Simulation summary

compound & symmetry & case & functional & remark & result & lab value \\
\hline
MgH$_{2}$O$_{2}$ & - & two-dimensional structure & r2SCAN & - & CBM effective mass 0.77 m_0 & - \\
Sn$_{3}$As$_{4}$ & P6$_{3}$/m, hexagonal & - & PW91 & - & mean density of states in a window of roughly ±0.4 eV centred on E$_{F}$ 0.302 states/eV per atom & - \\
MnZn & Pm$\bar{3}$m, cubic & - & r2SCAN & not the ground state; doubtful; without LO-TO splitting & maximum zone-center phonon frequency (no LO-TO splitting) 218 cm-1 & - \\
double perovskite barium magnesium tungstate & Fm$\bar{3}$m, cubic & +1.6% biaxial strain in the (001) plane & PBEsol & - & strain energy per atom 4.443 meV atom⁻¹; mean in-plane stress (negative in compression) 3.522 GPa & - \\
MgCaO$_{2}$ & R$\bar{3}$m, rhombohedral & -1% biaxial strain in the (11-20) plane & PBEsol & - & hole eff. mass (directional harmonic avg.) 0.863 m_0; strain energy per atom 2.218 meV atom⁻¹; mean in-plane stress (negative in compression) -2.885 GPa & - \\
MgSnSe2 & P4/mmm & - & MACE-MPA-0 (machine-learned potential) & - & Voigt–Reuss–Hill shear modulus 21.88 GPa; aggregate Young's modulus Y (VRH) 57.40 GPa; elastic tensor component C$_{11}$ 78.97 GPa; elastic tensor component C$_{12}$ 44.39 GPa; elastic tensor component C$_{13}$ 30.22 GPa; elastic tensor component C$_{33}$ 89.43 GPa & - \\
Ca$_{6}$As$_{2}$Cl$_{3}$Br$_{3}$ & Pmmm, orthorhombic & -1.5% biaxial strain in the (001) plane & PET-OMat-S+D3(BJ) (machine-learned potential) & - & strain energy per atom 4.299 meV atom⁻¹; mean in-plane stress (negative in compression) -1.714 GPa & - \\
Fe7Pd & Cmmm & +2% uniaxial strain along [100] & PBE & - & maximum first-shell Pd–neighbour separation r$_{max}$ 3.001 Å; average strain perpendicular to the loading direction -0.774 % & - \\
Si$_{2}$GeO$_{6}$ & C2, monoclinic & -0.8% biaxial strain in the (010) plane & MACE-MPA-0 (machine-learned potential) & - & atomic volume 13.4 A^3/atom & - \\
Pr$_{2}$PdO$_{4}$ & I4/mmm, tetragonal & - & r2SCAN & - & atomic volume 14.5 A^3/atom & - \\
carbon dioxide & I$\bar{4}$m2, tetragonal & - & r2SCAN+D3(BJ) & - & CBM effective mass 1.30 m_0 & - \\
Pt & Fm-3m & - & GFN1-xTB (tight binding) & - & atomic volume 17.3 A^3/atom & volume = 15.09 Å³/atom (diffraction) \\
La$_{2}$RuVO$_{6}$ & P4/mmm, tetragonal & - & PBE & - & a-axis length 3.998 Å; unit-cell parameter c 7.682 Å; density ρ 7.110 g/cm3; average nearest-neighbor distance 2.106 Å; shortest La–neighbor distance in the first coordination shell 2.746 Å; maximum first-shell La–neighbour separation r$_{max}$ 2.829 Å & - \\
FeB-type hafnium monosilicide & - & +1.2% biaxial strain in the (100) plane & PET-OMat-S (machine-learned potential) & - & strain energy per atom 4.100 meV atom⁻¹; mean in-plane stress (negative in compression) 3.122 GPa & - \\
ZrHf2SSe5 & P3m1 & +1% uniaxial strain along [0001], other dimensions held & r2SCAN+rVV10 & - & lowest zone-center optical phonon frequency (negative if imaginary) 16.92 cm-1 & - \\
ordered Ta$_{0.2}$Nb$_{0.8}$C & R$\bar{3}$m, rhombohedral & - & PBE & - & atomic volume 11.3 A^3/atom & - \\